First-principles data

Within DFT-PBEsol, infinite-layer CaCoO2 in P4/mmm (ε_[100] = -1%, uniaxial) is found to have a calculated band-gap energy of 0.00 eV.

Within DFT-PBE, cassiterite (SnO2) ((001) biaxial strain, ε = -1%) is found to have a calculated band-gap energy of 0.71 eV. Experiment gives unstrained SnO2 (P42/mnm) a band gap of 3.59 eV.

Ta3PtSi4 in Pm (+2% biaxial strain in the (001) plane, other dimensions held) was studied in DFT-PBEsol, where its calculated band-gap energy equals 0.00 eV.

Within HSE06+D3(BJ), tetragonal KHF2 is found to have a calculated band-gap energy of 9.38 eV.

rock-salt NaBr in Fm-3m was studied in DFT-PBE, where its calculated band-gap energy equals 4.08 eV. When it is measured, the band gap is 7.1 eV.

Mg3BiPAs2 in P-6m2 was studied in r2SCAN+D3(BJ) (remark: doubtful: so small a gap may close between the k-points), where its calculated band-gap energy equals 0.02 eV.

phi-AgIn2 ((001) plane strained biaxially by +1.6%, remaining dimensions unchanged) was studied in DFT-PBE, where its calculated band-gap energy equals 0.00 eV. In experiments on unstrained AgIn2 (C16, I4/mcm), the band gap is 0 eV (a metal, no gap).

Within r2SCAN+rVV10, Al2NP in P-6m2 is found to have a calculated band-gap energy of 0.72 eV.

cuprite-type Ag2O was studied in vdW-DF-cx, where its calculated band-gap energy equals 0.00 eV. Experiment gives Ag2O (Pn-3m) a band gap of 1.2 eV (300 K).

Within DFT (LDA), W3MoS8 in P-6m2 (-3% biaxial strain in the (0001) plane) is found to have a calculated band-gap energy of 0.77 eV. Experiment gives Mo0.25W0.75S2 (alloy, P63/mmc) a band gap of 2.27 eV (1 layer, 300 K, scanning tunnelling spectroscopy).

Within DFT-PBEsol, intermetallic CoPdCu in P-3m1 ((0001) plane strained biaxially by +1.5%, remaining dimensions unchanged) is found to have a calculated band-gap energy of 0.00 eV.

Within GW (G₀W₀@PBE), ordered AlAs0.5P0.5 in P3m1 ((10-10) plane strained biaxially by +3%, remaining dimensions unchanged) is found to have a calculated band-gap energy of 2.09 eV.

ordered W0.5Mo0.5Se2 in Pmma was studied in HSE06@PBE, where its calculated band-gap energy equals 1.21 eV. In experiments on W0.5Mo0.5Se2 (monolayer, P63/mmc), the optical gap is 1.65 eV (monolayer, 12 K, photoluminescence).

ordered Sn0.25Si0.75 in P-3m1 was studied in PBE0, where its calculated band-gap energy equals 1.16 eV.

defect chalcopyrite HgGa2Se4 in I-4 ((110) plane strained biaxially by -3%, remaining dimensions unchanged) was studied in HSE06@PBE, where its calculated band-gap energy equals 1.79 eV. Experiment gives unstrained HgGa2Se4 (I-4) a band gap of 1.95 eV (300 K, unpolarized, optical absorption).

the cesium rubidium platinum iodide CsRbPtI6 in F-43m ((111) biaxial strain, ε = -0.8%) was studied in HSE06@PBE, where its calculated band-gap energy equals 1.16 eV.